Computed values

When monoclinic CoNi2Si4Zr [Pm] is calculated with GGA-PBEsol, the formation energy is -0.56 eV per atom.
We ran GGA-PBE on triclinic CaNa2O4Zr [P1] (remark: doubtful) and found that its hole mass (harmonic mean over directions) is 8.486 m_e.
We ran GGA-PBE on monoclinic Al3As2In3P4 [Cm] and found that its hole mass (harmonic mean over directions) is 0.201 m_e.
We ran MACE-MPA-0 (machine-learned potential) on trigonal AsGa2InP2 [P3m1] and found that its volume is 23.8 Å³ per atom.
We ran r2SCAN meta-GGA on monoclinic CoLa4O8Pd [C2/m] and found that its density of states within about 0.4 eV of the Fermi level is 0.103 states/eV per atom, its spin polarisation near the Fermi level is -22.79 % and its largest spin moment on one atom is 2.377 μB.
When hexagonal ordered W0.5Mo0.5S2 [P-6m2] ([0001] axis strained uniaxially by +1%) is calculated with GW (G0W0@LDA), the theoretical band gap is 1.41 eV. In the lab, unstrained W0.5Mo0.5S2 (alloy, P63/mmc) shows a band gap of 1.4 eV (photoluminescence at ambient conditions).
We ran r2SCAN meta-GGA on trigonal C2SiZr [P3m1] (biaxially strained by -0.8% in the (0001) plane) and found that its lowest optical phonon at the zone centre (negative if imaginary) is -35.94 cm⁻¹.
We ran optB88-vdW on orthorhombic AlN3Sc2 [Immm] (+1% (001) biaxial strain, out-of-plane dimension fixed) and found that its hole mass (harmonic mean over directions) is 0.417 m_e.